compound & space group & case & method & average volume per atom [Å^3/atom] & measured \\
\hline
Mo4S5Se3 & Pm & - & PBE+D3(BJ) & 18.2 & - \\
rhombohedral scandium gallium oxide ScGaO3 & R3c & - & DFT (PBEsol) & 10.6 & - \\
hexagonal lanthanum ruthenium silicide LaRu3Si2 & P6/mmm & -0.8% isotropic strain within the (0001) plane & DFT (PBEsol) & 16.2 & unstrained LaRu3Si2 (P63/m): volume = 16.55 Å³/atom (diffraction) \\
hexagonal tungsten antimonide WSb & P63/mmc & - & DFT (PBE) & 21.8 & - \\
orthorhombic intermetallic Ag2CuSn & Pmn21 & +1.6% isotropic strain within the (100) plane & DFT (PBEsol) & 17.0 & - \\
Mn2Pt2SnSb & R3m & - & DFT (PBE) & 20.5 & - \\
monoclinic indium gallium aluminum nitride In2GaAlN4 & Pc & +0.8% isotropic strain within the (001) plane & DFT (PBE) & 13.7 & - \\
4H-barium ruthenium trioxide & - & +3% isotropic strain within the (0001) plane & CHGNet 0.3.0 (machine-learned potential) & 14.5 & unstrained BaRuO3 (R-3m): volume = 13.78 Å³/atom (diffraction) \\
AgCdSb & F-43m & - & DFT-LDA & 22.7 & - \\
MoP & P-6m2 & - & DFT (PBEsol) & 14.1 & volume = 14.35 Å³/atom (diffraction) \\
SnO2 & I-42d & - & PBE+D3(BJ) & 21.6 & SnO2 (P42/mnm): volume = 11.91 Å³/atom (diffraction) \\
anti-NiAs-type niobium(III) nitride & - & -1% isotropic strain within the (10-10) plane & PET-OMAD-S (machine-learned potential) & 10.3 & unstrained NbN (P63/mmc): volume = 10.55 Å³/atom (diffraction) \\
tetragonal lanthanum copper oxyselenide & P4/nmm & under uniaxial strain of -2% in the [100] direction & DFT (PBEsol) & 17.3 & unstrained LaCuOSe (P4/nmm): volume = 18.19 Å³/atom (diffraction) \\
trigonal hafnium tantalum nitride HfTa2N3 & P-3m1 & - & DFT (PBEsol) & 10.8 & - \\
rhombohedral MgHgSeTe & R3m & under uniaxial strain of -4.5% in the [1-100] direction & r2SCAN meta-GGA & 30.5 & - \\
hexagonal tungsten(IV) sulfide & P63/mmc & - & r2SCAN+D3(BJ)-ATM & 18.2 & volume = 17.68 Å³/atom (diffraction) \\